SevenNet-l3i5 (machine-learned potential) run on Ge2ZrHfO6 (P4/mmm) (remark: without LO-TO splitting) finished: maximum zone-center phonon frequency (no LO-TO splitting) = 886 cm^-1
SevenNet-l3i5 (machine-learned potential) run on Al1 Ga4 In1 Sb6 (P3m1) finished: lowest zone-centre optic mode frequency (negative when imaginary) = 22.60 cm^-1
WC run on Al1 As1 Ga1 P1 (Pmm2), uniaxial ε_[010] = -2.4%, ε_⊥ = 0 finished: electron effective mass = 0.31 m_0
PBEsol run on Ba2 O6 Sn1 Zr1 (P4/mmm), lattice parameters set to Sr2ZrSnO6 values finished: G_H = 109.3 GPa, VRH Young's modulus = 276.0 GPa, c11 = 338.6 GPa, c12 = 141.8 GPa, c13 = 106.1 GPa
PBE+D3(BJ) run on Mo1 S4 W1 (P-3m1) finished: formation energy = -0.99 eV atom⁻¹
LDA run on 1T-stannic selenide (P-3m1) finished: theoretical min. direct gap = 0.697 eV [measured: smallest direct gap = 1.97 eV (CdI2 type, single crystal, 77 K, allowed direct transitions, optical absorption edge)]
GFN1-xTB (tight binding) run on rock-salt gallium monoarsenide (remark: without LO-TO splitting) finished: maximum zone-center phonon frequency (no LO-TO splitting) = 105 cm^-1 [measured: GaAs (F-43m): highest zone-centre phonon = 269.1 cm⁻¹ (polycrystal, 295 K, micro-Raman)]
MACE-MPA-0 (machine-learned potential) run on BaMgSe2 (R-3m) finished: lowest zone-centre optic mode frequency (negative when imaginary) = 94.46 cm^-1
PET-OMAD-S (machine-learned potential) run on Mo1 S6 W1 (Pmma) (remark: doubtful: it relaxed to a cell whose proportions differ from the given one's by over 8%; without LO-TO splitting) finished: maximum zone-center phonon frequency (no LO-TO splitting) = 528 cm^-1
LDA run on Li6CdZn (R-3m) finished: atomic volume = 15.9 A^3/atom
r²SCAN+rVV10 run on HfS3 (P21/m), +4.5% biaxial strain in the (001) plane, other dimensions held finished: theoretical min. direct gap = 1.607 eV [measured: HfS3 (monoclinic ZrSe3-type, P21/m): smallest direct gap = 2.3 eV (nanostructure, UV-vis-NIR absorption)]
HSE06 run on Ba1 Mn1 Sb2 (I4/mmm), under an applied pressure of 4 GPa finished: max. atomic spin moment m_s = 4.279 μB [measured: Ba1 Mn1 Sb2 (I4/mmm): ordered moment = 3.95 μB (for Mn, at 4 K, by neutron diffraction, on a single crystal)]
HSE06 run on cubic lead hafnium oxide, Pmmm initial structure finished: theoretical min. direct gap = 3.533 eV, structural energy difference relative to the Pm-3m form = 0.00 meV atom⁻¹ [measured: PbHfO3 (perovskite, Pbam): band gap = 3.4 eV (optical measurement)]
WC run on LiNbO3 (lithium metaniobate) (C2/m) finished: atomic volume = 12.0 A^3/atom [measured: LiNbO3 (R3c): volume = 10.62 Å³/atom (293 K, diffraction)]
PBEsol run on Hf1 O8 Si1 Sn1 Ti1 (I-4m2), under an applied pressure of 16 GPa finished: m_h* (harmonic average over directions) = 1.369 m_0
PBEsol run on Ba1 O6 Pb1 Zr2 (P4/mmm), uniaxial strain ∥ [110]: -1.5% finished: strain energy per atom = 2.316 meV atom⁻¹, uniaxial stress (tension positive) = -3.284 GPa
PBEsol run on ScInN2 (Cm) finished: m_h* (harmonic average over directions) = 0.673 m_0
PBEsol run on Mo1 Se3 Te1 W1, 2D sheet, uniaxial ε = +1.5% along the shortest lattice translation finished: theoretical E_gap = 1.34 eV
PBE run on Cr2SiO4 (chromous orthosilicate) (Fddd), uniaxial strain ∥ [001]: +3% finished: atomic volume = 11.4 A^3/atom [measured: unstrained Cr2SiO4 (Fddd): volume = 10.89 Å³/atom (diffraction)]
PBEsol run on Ag3 Pd3 Sn2 (Pmm2), lattice parameters set to Ni3Ag3Sn2 values finished: electronic density of states near the Fermi level (within about 0.2 eV) = 0.335 states/eV per atom
PBEsol run on low-temperature monoclinic barium bismuth oxide (P21/c) finished: electronic density of states near the Fermi level (within about 0.4 eV) = 0.105 states/eV per atom
LDA run on Hg1 K1 Sb1 (P63/mmc) (remark: without LO-TO splitting) finished: maximum zone-center phonon frequency (no LO-TO splitting) = 141 cm^-1
SevenNet-0 (machine-learned potential) run on In3GaH12 (R-3m) finished: c44 = 13.04 GPa, Poisson's ratio (Voigt–Reuss–Hill average) = 0.211, polycrystalline P-wave velocity = 3.746 km s⁻¹, transverse sound velocity v_t of the polycrystalline aggregate = 2.266 km s⁻¹, Debye temperature (elastic) = 300.9 K
MACE-MPA-0 (machine-learned potential) run on zinc-blende SiSn finished: structural energy difference relative to the C222 form = -157.2 meV atom⁻¹
PBE run on Cr1 In1 O3 (Pna21), ε_biax = +0.8% in the (100) plane finished: electron effective mass = 0.35 m_0
PET-OMat-S (machine-learned potential) run on rhombohedral perovskite lanthanum aluminium oxide finished: G_H = 115.2 GPa, VRH Young's modulus = 284.9 GPa, c11 = 343.1 GPa, c12 = 108.2 GPa, c13 = 87.42 GPa, c33 = 373.3 GPa [measured: C11 = 337 GPa (Brillouin scattering and ultrasound), C12 = 151 GPa (Brillouin scattering and ultrasound), C13 = 93 GPa (Brillouin scattering and ultrasound), C33 = 411 GPa (Brillouin scattering and ultrasound)]
PBEsol run on Cd1 Mg1 O6 Sn2 (R3) finished: Debye temperature (elastic) = 446.7 K
MACE-MPA-0 (machine-learned potential) run on Ge1 Sn4 (R-3m) finished: formation energy = 0.04 eV atom⁻¹
PBE+U run on Cr1 F7 Na2 Zn1 (Imma) finished: max. atomic spin moment m_s = 2.920 μB
PBE run on Li2SrHfGe2 (P-62m), -3.6% uniaxial strain along [11-20] finished: strain energy per atom = 7.434 meV atom⁻¹, uniaxial stress (tension positive) = -3.173 GPa
PBE run on C1 Cd3 Sc1 (Pm-3m) finished: electronic density of states near the Fermi level (within about 0.2 eV) = 0.487 states/eV per atom
HSE06 run on Au1 Fe1 O1 Se1 (Cmme) finished: max. atomic spin moment m_s = 3.620 μB